DFT results

compound & symmetry & case & functional & remark & result & measured \\
\hline
V$_2$Ni$_2$PtPd & Pmm2, #25 & (100) in-plane biaxial strain of -1.5%, no out-of-plane cell relaxation & r²SCAN & - & mean nearest-neighbour distance 2.538 Å; minimum first-shell coordination distance d$_{min}$ of Pd 2.562 Å; maximum distance from Pd to its first-shell neighbors 2.666 Å & - \\
rutile WO2 & P42/mnm & +1% biaxial strain in the (100) plane, other dimensions held & WC & - & density of states within about 0.2 eV of the Fermi energy 0.264 states/eV per atom; strain energy per atom 4.536 meV per atom; avg. in-plane stress (+ = tension) 6.382 GPa & - \\
BaMgAu$_2$Zn$_2$ & P$\bar{3}$m1, #164 & - & LDA & - & density of states within about 0.2 eV of the Fermi energy 0.513 states/eV per atom & - \\
Al4SbAs3 & Pm-3m & - & HSE06 & - & density of states within about 0.4 eV of the Fermi energy 0.345 states/eV per atom; max. Γ phonon freq. (computed cell) 301.9 1/cm & - \\
3R-tantalum(IV) selenide & - & - & r2SCAN+D3(BJ) & - & lattice parameter a 3.447 Å; cell parameter along the c axis 19.30 Å; crystallographic density D$_x$ 8.498 g/cc; mean nearest-neighbour distance 2.591 Å; minimum first-shell coordination distance d$_{min}$ of Se 2.590 Å; maximum distance from Se to its first-shell neighbors 2.593 Å & a = 3.437 Å (3R), density 8.6 g/cm³ (3R) \\
NbZn$_2$Si & P4/mmm, #123 & - & PBEsol & - & Debye characteristic temperature from elastic data 406.7 K & - \\
CrB-type niobium monoboride & Cmcm, #63 & (010) plane strained biaxially by +3% & OFR2 & - & theoretical energy band gap 0.00 eV & unstrained NbB (B_f, Cmcm): band gap 0 eV (a metal, no gap) \\
CsGaSe$_2$ & C2/c, #15 & - & PBEsol & - & compression modulus 14 GPa & - \\
MnSnF$_6$ & P$\bar{1}$, #2 & - & HISS & - & net magnetization 0.00 μB per atom & - \\
Ba$_3$Sr$_4$O$_7$ & Immm, #71 & uniaxial [001] strain of -2.4% & optB86b-vdW & - & theoretical smallest direct gap 2.466 eV & - \\
In$_2$Al$_2$PAs$_3$ & P$\bar{4}$m2, #115 & (110) plane strained biaxially by -1% & r²SCAN & - & lowest optical-branch frequency at the BZ center (negative for an imaginary mode) 58.70 1/cm & - \\
Ti$_2$Zr$_2$N$_3$ & C2/m, #12 & - & WC & - & theoretical energy band gap 0.00 eV & - \\
InAuSb2 & P3m1 & - & PET-OMAD-S (machine-learned potential) & without LO-TO splitting & highest-frequency Γ mode without LO–TO splitting 170 1/cm & - \\
InAlSb$_2$ & P$\bar{4}$m2, #115 & (001) in-plane biaxial strain of +1.6%, no out-of-plane cell relaxation & PBEsol & - & strain energy per atom 5.300 meV per atom; avg. in-plane stress (+ = tension) 1.613 GPa & - \\
LaNiBN & P4/nmm, #129 & - & r²SCAN & - & elastic constant C$_{33}$ 188.2 GPa; elastic constant C$_{44}$ 73.45 GPa; VRH Poisson's ratio 0.328; v$_L$ (polycrystal) 5.805 km/s; polycrystalline shear wave velocity 2.934 km/s; Debye characteristic temperature from elastic data 417.0 K & Debye temperature 412 K (polycrystal, calorimetric, heat capacity) \\
InAl4Sb5 & Imm2 & +3% biaxial strain in the (001) plane, other dimensions held & mTASK & - & theoretical energy band gap 1.88 eV & - \\
Sn$_3$GeO$_8$ & P$\bar{4}$m2, #115 & at p = 10 GPa & SevenNet-l3i5 (machine-learned potential) & - & mean atomic volume 12.6 A^3/atom & - \\
SnSi$_3$ & P$\bar{4}$m2, #115 & uniaxial [100] strain of +1.5% & r²SCAN & - & strain energy per atom 2.201 meV per atom; axial stress under uniaxial loading (tensile positive) 1.989 GPa & - \\
CsRbHOCl & P1, #1 & (001) plane strained biaxially by +0.75% & GAM & - & strain energy per atom 0.071 meV per atom; avg. in-plane stress (+ = tension) 0.274 GPa & - \\
HfPt2Se5Te & P3m1 & -2.4% biaxial strain in the (0001) plane & HSE06+D3(BJ) & - & theoretical energy band gap 0.46 eV & - \\
LaAg$_2$Zn & R$\bar{3}$m, #166 & - & PBEsol & - & density of states within about 0.2 eV of the Fermi energy 0.684 states/eV per atom; ⟨v$_F$⟩ 4.776 10⁵ m/s; Voigt–Reuss–Hill shear modulus 25.28 GPa; polycrystalline Young's modulus (Hill) 67.74 GPa; elastic constant C$_{11}$ 121.1 GPa; elastic constant C$_{12}$ 63.73 GPa & - \\
Zn$_2$InGa$_3$O$_8$ & R$\bar{3}$m, #166 & - & r2SCAN+D3(BJ)-ATM & without LO-TO splitting & highest-frequency Γ mode without LO–TO splitting 680 1/cm & - \\
copper indium selenide & Pm, #6 & at p = 0.5 GPa & r2SCAN0 & - & theoretical smallest direct gap 1.760 eV & CuInSe2 (chalcopyrite, I-42d) at ambient pressure: band gap 1.02 eV \\
MgAgI3 & R-3 & - & r2SCAN+D3(BJ) & - & hole effective mass (harmonic mean over directions) 0.745 m₀ & - \\